[r2SCAN+U with independent particles and r2SCAN+U's gap, at long wavelengths] VMnLiO₄ (space group #63), gap: own, wavelength: 589, thickness: 500: long-wave refractive index by independent particles = 2.22, long-wave birefringence by independent particles = 0.092
[r2SCAN+U] AlMo(BO3)2 (space group R-3): volume = 9.0 Å³ per atom
[an independent-particle absorption spectrum (r2SCAN, shifted to HSE06's gap)] Rb4CO2(C2O4)2 (space group P2/m), gap: HSE06, wavelength: 589, thickness: 500: calculated height of the onset of absorption above the band gap = 1.48 eV, spread of the onset of absorption between polarisations = 0.56 eV, absorption coefficient at 589 nm = 0.00 per μm, limiting solar efficiency of a film 500 nm thick = 0.0 %, refractive index at 589 nm = 1.56, birefringence at 589 nm = 0.264
[DFT (r2SCAN)] Ag₂GeS₃ (space group #9): calculated band gap = 1.38 eV; vs measured: Ag2GeS3 (Cmc21): optical gap 2.04 eV (extrapolated as for an indirect gap, at an unstated temperature, by diffuse reflectance, on a polycrystalline sample)